Task: estimate the PBEsol+D3(BJ) result for SnAg [R-3m, no. 166].
Answer: theoretical energy gap 0.00 eV

Q: What does r2SCAN give for Bi2HgHf6 [P-62m, no. 189]?
A: The mass density is 13.79 g/cm^3, the ⟨dNN⟩ is 2.906 angstrom, the unit-cell parameter a is 7.763 angstrom, the c lattice constant is 3.899 angstrom and the mean Hg-site bond distance (CN = 6) is 2.756 angstrom.

Q: What does vdW-DF2 give for Cu3Ni2Zr [P6/mmm, no. 191] (remark: doubtful: the average over energy may be far from the value at the Fermi level itself, and can even change the other way)?
A: The DOS within ~0.2 eV of EF is 0.647 states/eV per atom.

Q: What does PBEsol give for LaKAs [Imm2, no. 44] (pressurized to 2 GPa)?
A: The volume is 28.7 Å³/atom.

Task: estimate the MACE-MPA-0 (machine-learned potential) result for InGa6N4As3 [R3m] (+0.5% biaxial strain in the (0001) plane).
Answer: strain energy 0.363 meV/atom and mean in-plane stress (negative in compression) 0.688 GPa

Task: estimate the vdW-DF3-opt2 result for ScSi2 [Cmcm, no. 63] ([010]–[100] shear strain: +1.5%).
Answer: DOS within ~0.2 eV of EF 0.389 states/eV per atom

Q: What does r2SCAN give for SnPbO3 [R-3, no. 148]?
A: The volume is 17.2 Å³/atom.
Experiment gives SnPbO3 (Fd-3m) a volume of 15.39 Å³/atom (diffraction).

Q: What does PET-OMat-S (machine-learned potential) give for Al6Au6Ti [Immm, no. 71]?
A: The Voigt–Reuss–Hill shear modulus is 27.87 GPa, the polycrystalline Young's modulus (Hill) is 77.05 GPa, the Poisson's ratio (Hill) is 0.382, the polycrystalline longitudinal elastic wave velocity vl is 3.829 km s⁻¹, the S-wave velocity of the polycrystalline material is 1.671 km s⁻¹ and the Debye temperature ΘD from the average sound velocity is 215.1 K.

Q: What does r2SCAN give for CuPd2Ge [Pmmn, no. 59]?
A: The E_f is -0.30 eV/atom.

Q: What does PBEsol give for AuCs5O2S [P4/mmm, no. 123] (remark: without LO-TO splitting)?
A: The top zone-centre optical mode is 589 cm^-1.

Q: What does r2SCAN give for Ga5CoU [P4/mmm, no. 123]?
A: The unit-cell parameter a is 4.202 angstrom, the c lattice constant is 6.628 angstrom, the mass density is 9.160 g/cm^3 and the ⟨dNN⟩ is 2.592 angstrom.
In the lab, it shows a = 4.236, c = 6.728 Å and a density of 8.88 g/cm³ (HoGa5Co type, single crystal, X-ray density, X-ray diffraction).

Q: What does PET-OMAD-S+D3(BJ) (machine-learned potential) give for Al5PAs2Sb2 [I-4m2]?
A: The bulk modulus B0 is 67 GPa.

Task: estimate the PET-OMat-S (machine-learned potential) result for Ru2YGeC [Cmcm, no. 63].
Answer: E_f -0.50 eV/atom

Q: What does rMS-RPBEl give for NiSrH6 [R-3m, no. 166]?
A: The median optical transition energy is 5.404 eV.

Task: estimate the r2SCAN result for InAg2RhLa4 [R-3m, no. 166] ((0001) biaxial strain, ε = +1%).
Answer: DOS within ~0.2 eV of EF 0.683 states/eV per atom, strain energy 1.520 meV/atom and mean in-plane stress (negative in compression) 0.910 GPa

Task: estimate the PET-OMat-S (machine-learned potential) result for MnHg4Se4Te [I-4, no. 82].
Answer: C44 19.56 GPa, Poisson's ratio (Hill) 0.356, polycrystalline longitudinal elastic wave velocity vl 2.880 km s⁻¹, S-wave velocity of the polycrystalline material 1.361 km s⁻¹ and Debye temperature ΘD from the average sound velocity 145.7 K

Q: What does PBEsol give for Ni2Li2TeO6 [C2/m, no. 12] (remark: not the ground state)?
A: The mass density is 5.279 g/cm^3, the ⟨dNN⟩ is 1.996 angstrom, the unit-cell parameter a is 5.204 angstrom, the unit-cell parameter b is 8.862 angstrom, the c lattice constant is 5.175 angstrom and the lattice angle β of the conventional cell is 110.7 deg.

Task: estimate the HISS result for C4H5N3Se [P-1, no. 2] (pressurized to 3 GPa).
Answer: theoretical energy gap 4.62 eV

Q: What does r2SCAN+SOC give for Sn4Ag2Pt [C2/m, no. 12]?
A: The E_f is -0.12 eV/atom.

Task: estimate the HSE06+D3 result for C6H4N2O [P21/c] (at 2 GPa).
Answer: maximum first-shell bond length around oxygen 1.285 angstrom and volumetric change -9.876 %

Task: estimate the SevenNet-0 (machine-learned potential) result for NbO [P4/nmm, no. 129] (remark: doubtful: the cell is unstable against strain in DFT).
Answer: bulk modulus B0 209 GPa

Q: What does PET-OMat-S (machine-learned potential) give for GaZn2AuBa [I4mm, no. 107]?
A: The lowest zone-centre optic mode frequency (negative when imaginary) is 58.47 cm^-1.

Task: estimate the PET-OMat-S (machine-learned potential) result for CuCoTi2 [I4/mmm, no. 139].
Answer: bulk modulus B0 129 GPa

Task: estimate the r2SCAN result for Cu4HgS5 [I-4, no. 82].
Answer: volume 18.7 Å³/atom